crystal, symmetry, functional, remark, result, measured
Sc3GeN, Pm-3m, WC, doubtful: it includes the strain energy of another functional's geometry, ΔEf -1.28 eV atom⁻¹, -
L12 YPd3, Pm-3m, GGA-PBEsol, -, atomic volume 16.7 Å³/atom, volume = 16.89 Å³/atom (diffraction)
beta-oxygen (O), -, DFT-LDA, -, largest local magnetic moment (spin contribution) 1.000 Bohr magnetons; relative total energy (C2/m phase taken as zero) 11.12 meV per atom, -
PbCoMg, P4/nmm, r2SCAN meta-GGA, -, ΔEf 0.17 eV atom⁻¹, -